As measured, RbSnI3 (Pnma) has a volume of 41.84 Å³/atom (diffraction). r2SCAN+rVV10 predicts that yellow-phase RbSnI3 has a mean atomic volume of 43.0 Å³ per atom.
GGA-PBE gives MnFeGe [P-3m1] a mean atomic volume of 12.3 Å³ per atom.
GGA-PBE predicts that CrFeB [Ima2] has a mean atomic volume of 8.9 Å³ per atom.
HSE gives Be2OF2 [P-6m2] a calculated direct band gap of 9.85 eV.
r2SCAN+U predicts that monoclinic FeTi2O5 [Cc] has a highest magnetic moment on any atom of 3.40 μ_B, a spontaneous magnetization of 0.00 T and a FM stabilisation energy against the most favourable competing order of -16 meV per magnetic atom.
r²SCAN predicts that rhombohedral SnCN2 [R-3m] has a formation enthalpy of 0.25 eV/atom.
GGA-PBE predicts that triclinic RbLa2F7 [P-1] has a magnetic moment of 0.00 μB/atom.
HSE predicts that orthorhombic Rb3AgO2 [Ibam] has a calculated E_g of 2.93 eV.
r2SCAN+D4 predicts that monoclinic C2N4TeS [P21/m] has a magnetic moment of 0.00 μB/atom.
r2SCAN+rVV10 predicts that CsThBrCl3F [Pnma] has a mean atomic volume of 36.5 Å³ per atom.
r²SCAN predicts that orthorhombic UNpMoB6 [Pbam] has a highest magnetic moment on any atom of 2.39 μ_B, a spontaneous magnetization of 0.00 T, a modulus of the electron spin polarization P(E_F) of 0.0 % and a FM stabilisation energy against the most favourable competing order of -51 meV per magnetic atom.
r²SCAN gives orthorhombic CsTiVF6 [Imma] a mass per unit volume of 3.90 g cm⁻³.
r2SCAN+U gives rhombohedral NiCr(BO3)2 [R-3] a calculated direct band gap of 0.60 eV.
r²SCAN gives monoclinic Cs3RbSn4 [Cc] a mean atomic volume of 48.2 Å³ per atom.
In the lab, Li2MoO4 (R-3) shows a volume of 13.49 Å³/atom (150 K, diffraction). r²SCAN gives orthorhombic Li2MoO4 [Pmn21] (no spin) a mean atomic volume of 13.4 Å³ per atom.
r2SCAN+U predicts that tetragonal BeNi2OF4 [I41/amd] has a magnetic moment of 0.50 μB/atom.